Computed values

- triclinic aluminium hydroxide (P1): r²SCAN+rVV10 volume 7 A^3/atom; vs experiment: Al(OH)3 (P21/c): volume 7.64 Å³/atom (diffraction)
- FeTi2N3 (P-3m1): DFT-r2SCAN (remark: the magnetic order is undecided) site magnetic moment (max.) 3.46 μB, μ0M 0.00 T, magnitude of the spin polarization at the Fermi level 0.0 %, E(lowest non-FM order) − E(FM) 0.0 meV per magnetic atom
- orthorhombic SrHf2O4F2 (Immm): r²SCAN+rVV10 volume 12 A^3/atom
- Sr2LuTaN4 (P2/m): DFT-HSE06 computed energy band gap 0.5 eV
- L21-Ni2TiAl: DFT-PBE volume 13 A^3/atom
- monoclinic cesium copper hydride CsCuH2 (C2/c): AFQMC on cohesion (with the RPA's size correction) cohesive energy from auxiliary-field quantum Monte Carlo 2.45 eV per atom, fraction of the cohesive energy due to electron correlation 45 %
- tetragonal manganese iron oxide Mn5FeO8 (I-4m2): DFT-r2SCAN site magnetic moment (max.) 3.87 μB, μ0M 0.53 T, magnitude of the spin polarization at the Fermi level 100 %, E(lowest non-FM order) − E(FM) -122 meV per magnetic atom
- monoclinic sodium nickel iron oxide Na2NiFeO4 (P2/c): DFT-r2SCAN enthalpy of formation -1.6 eV per atom
- tetragonal yttrium osmium boride YOs4B4 (P4_2/n): DFT-PBE enthalpy of formation -0.4 eV per atom
- hexagonal vanadium iron boride V2FeB6 (P6/mmm), without spin polarization: DFT-PBE volume 8 A^3/atom
- InBF4 (I-42m): DFT-HSE06 computed Eg^dir 5.49 eV
- Ca5Ir2Ge (I4/mcm): DFT-r2SCAN site magnetic moment (max.) 0.06 μB, μ0M 0.01 T, magnitude of the spin polarization at the Fermi level 50 %, E(lowest non-FM order) − E(FM) 2 meV per magnetic atom